DFT results

Q: What does PBEsol give for Mn₃Fe₄Co (space group P2/m)?
A: The shortest Co–neighbor distance in the first coordination shell is 2.397 Å and the longest Co–X distance (X = first-shell neighbor) is 2.434 Å.

Q: What does PET-OMat-S (machine-learned potential) give for CeGa (space group Cmcm) (-2% biaxial strain in the (001) plane)?
A: The atomic volume is 25.1 Å^3/atom.

Q: What does PBEsol give for L10 FePd (space group P4/mmm) (spins parallel)?
A: The net magnetic moment μ is 1.61 μB/atom.
In experiments on Fe0.5Pd0.5 (alloy, Fm-3m), the saturation moment per atom is 1.604 μB.

Q: What does PBEsol give for Be₂HgZn₂Te₅ (space group I4̄m2) (remark: without LO-TO splitting)?
A: The highest phonon wavenumber at q = 0 (without LO–TO splitting) is 479 cm^-1.

Q: What does PBEsol give for Nb₃MnFe₂ (space group P4/mmm) (remark: without LO-TO splitting)?
A: The highest phonon wavenumber at q = 0 (without LO–TO splitting) is 251 cm^-1.

Q: What does HSE06 give for Rb₄Al₅In (space group Imm2) (+1% biaxial strain in the (001) plane)?
A: The calculated smallest valence-to-conduction band gap at the same k-point is 0.642 eV.

Q: What does LDA give for TaFeGa₅ (space group P4/mmm) (-2.25% biaxial strain in the (001) plane, other dimensions held) (remark: doubtful: the k-mesh, or the interpolation on it, may be too coarse)?
A: The average DOS within approximately ±0.2 eV of the Fermi level is 0.448 states/eV per atom.

Q: What does r²SCAN+rVV10 give for CePtSi (space group I4₁md) (at 4.5 GPa)?
A: The average DOS within approximately ±0.2 eV of the Fermi level is 1.407 states/eV per atom.

Task: estimate the HSE06 result for Au₃Pd (space group I4/mmm).
Answer: atomic volume 16.9 Å^3/atom

Q: What does vdW-DF-cx give for Pd₃NiCu₂ (space group P4/mmm)?
A: The atomic volume is 13.0 Å^3/atom.

Q: What does PET-OMAD-S (machine-learned potential) give for Hf4Mo (space group Fmmm)?
A: The atomic volume is 20.1 Å^3/atom.

Task: estimate the MS-B86bl result for Ru₂NiAl₃ (space group P4/mmm).
Answer: average DOS within approximately ±0.2 eV of the Fermi level 0.545 states/eV per atom

Task: estimate the SCAN result for GeTiO₃ (space group P4mm) (at 12 GPa).
Answer: directional harmonic mean hole mass ⟨1/mh*⟩⁻¹ 0.551 m₀

Task: estimate the HSE06 result for Y₂AuCu (space group Pmc2₁).
Answer: calculated Eg 0.00 eV

Task: estimate the vdW-DF-C09 result for C₄₆H₅₄Si₂ (space group P1̄) (at 2 GPa).
Answer: atomic volume 8.0 Å^3/atom
In experiments on C46H54Si2 (P-1) at ambient pressure, the volume is 9.48 Å³/atom (123 K, diffraction).

Task: estimate the LDA result for Si3C2Ge (space group Cm) (-0.75% biaxial strain in the (001) plane).
Answer: atomic volume 12.7 Å^3/atom

Q: What does r²SCAN give for Pd₅Cu (space group P4/mmm)?
A: The average DOS within approximately ±0.2 eV of the Fermi level is 1.704 states/eV per atom.

Task: estimate the PBE0 result for LaScAl₂O₆ (space group P3̄m1) (+0.5% uniaxial strain along [11-20]).
Answer: strong-absorption onset (α = 10 μm⁻¹) 6.308 eV, reflectance R at λ = 589 nm 9.191 %, index of refraction n for 589 nm light 1.870, 589 nm extinction coefficient 0.000, index of refraction n for 193 nm light 2.314 and 193 nm extinction coefficient 0.201

Task: estimate the MEAM (force field) result for Rh (space group Fm-3m) (+2.4% uniaxial strain along [111]).
Answer: atomic volume 13.9 Å^3/atom
Experiment gives unstrained Rh (Fm-3m) a volume of 13.75 Å³/atom (diffraction).

Q: What does r²SCAN+D3(BJ) give for SbTeBr (space group P3m1) (on the lattice of SbSeBr)?
A: The strong-absorption onset (α = 10 μm⁻¹) is 1.644 eV, the reflectance R at λ = 589 nm is 44.89 %, the index of refraction n for 589 nm light is 4.757, the 589 nm extinction coefficient is 1.177, the index of refraction n for 193 nm light is 0.756 and the 193 nm extinction coefficient is 1.693.

Q: What does SevenNet-0 (machine-learned potential) give for KBiSTe (space group R3m)?
A: The E_f is -0.72 eV/atom.

Q: What does revTPSS give for Hf₆Bi₂P (space group P6̄2m)?
A: The atomic volume is 20.8 Å^3/atom.

Task: estimate the HSE06+D3(BJ) result for Sn2Ta2SSe7 (space group P3m1) (+1.6% biaxial strain in the (0001) plane).
Answer: average DOS within approximately ±0.4 eV of the Fermi level 0.278 states/eV per atom

Q: What does rVV10 give for HfVS₃Se (space group Pm)?
A: The lowest zone-centre optic mode frequency (negative when imaginary) is 75.29 cm^-1.

Q: What does r²SCAN+D3(BJ) give for AgSb₂Se₄ (space group R3̄m) (on the lattice of AgSb2Te4)?
A: The calculated Eg is 0.00 eV.

Q: What does r²SCAN give for NbWMo2 (space group Fm-3m)?
A: The atomic volume is 16.2 Å^3/atom.

Q: What does rev-vdW-DF2 give for Sn₂S₂SeTe (space group Cm)?
A: The atomic volume is 26.2 Å^3/atom.

Task: estimate the PET-MAD-S 1.6 (machine-learned potential) result for In₅AsSb₄ (space group R3̄m).
Answer: incompressibility 53 GPa

Task: estimate the vdW-DF3-opt2 result for Ba₂ZnWO₆ (space group Fm3̄m).
Answer: incompressibility 139 GPa

Q: What does HSE06+D3 give for ZrSnPtSe₆ (space group P3m1) (+1% biaxial strain in the (0001) plane)?
A: The lattice strain Δd/d0 of the (0001) planes is -1.129 %.

Q: What does HSEsol+SOC give for Pb3MgO (space group Pm-3m)?
A: The atomic volume is 24.0 Å^3/atom.

Task: estimate the HSE06+BSE result for C₈H₂I₄O₄ (space group C2/m).
Answer: exciton binding energy (lowest direct state) 1.189 eV